First-principles data

compound  symmetry  case  method  remark  result  expt.
rhombohedral MnSnCl<sub>6</sub>  R3  -  HSE06 hybrid DFT  -  net magnetic moment μ 0.62 μB/atom  -
rhombohedral SrGeCO  R3m  -  DFT (PBE)  -  E<sub>form</sub> 0.19 eV/atom  -
hexagonal ordered In<sub>0.5</sub>Ga<sub>0.5</sub>Se  P-6m2  -  PET-OMat-S+D3(BJ) (machine-learned potential)  -  incompressibility 30 GPa  -
tetragonal Tl<sub>12</sub>NFBr<sub>8</sub>  P4/m  [001], [100] shear strain component = +3%  DFT (PBE)  -  mean distance to the closest neighbouring atom 2.938 angstrom; shortest Br–neighbor distance in the first coordination shell 3.251 angstrom; distance from bromine to the furthest atom in its first coordination sphere 3.541 angstrom  -
tetragonal Al2LuYO6  I-42m  on the lattice of LaLuAl2O6  DFT (PBEsol)  -  average electron effective mass 0.71 m0  -
TaSi7C8  R3m  -  LAK  -  density of states within about 0.4 eV of the Fermi energy 0.122 states/eV per atom  -
beta-tin-type InSb  I-4m2  +1.6% biaxial strain in the (001) plane  DFT (PBEsol)  -  cell parameter a 5.903 angstrom; cell length c 3.147 angstrom; calculated density 7.166 g/cm3; mean distance to the closest neighbouring atom 3.054 angstrom; shortest In–neighbor distance in the first coordination shell 3.054 angstrom; distance from indium to the furthest atom in its first coordination sphere 3.147 angstrom  unstrained InSb (F-43m): density 5.77 g/cm³ (300 K)
tetragonal ordered Hf<sub>0.5</sub>Ti<sub>0.5</sub>S<sub>2</sub>  P-4m2  -  HSE06 hybrid DFT  -  calculated direct band gap 1.134 eV  -
orthorhombic ordered Hf<sub>1.5</sub>Zr<sub>1.5</sub>AlN  Amm2  +2.4% isotropic strain within the (100) plane  DFT (PBEsol)  -  V/N 17.2 Å³/atom  -
tetragonal ordered Sn<sub>0.5</sub>Si<sub>0.5</sub>C  P-4m2  -1.5% isotropic strain within the (110) plane  DFT (PBEsol)  -  energy difference ΔE with respect to the unstrained lattice 5.769 meV per atom; average in-plane stress (tensile positive) -4.813 GPa  -
sigma-Ni2P2O7  P21/c  +1% biaxial strain in the (001) plane  DFT (PBEsol)  not the ground state  cell parameter a 4.494 angstrom; b lattice parameter 9.919 angstrom; cell length c 5.128 angstrom; calculated density 4.266 g/cm3; mean distance to the closest neighbouring atom 1.624 angstrom; shortest O–neighbor distance in the first coordination shell 1.535 angstrom  Ni2P2O7 (P21/c): a = 4.475, c = 5.212 Å (diffraction, on the paper's own axes); unstrained Ni2P2O7 (β, C2/m): density 4.1698 g/cm³ (single crystal, 853 K, X-ray density, high-temperature Weissenberg X-ray)
rutile SnO2  P42/mnm  -3% uniaxial strain along [001]  DFT (PBE)  -  V/N 12.4 Å³/atom  unstrained SnO2 (P42/mnm): volume 11.91 Å³/atom (diffraction)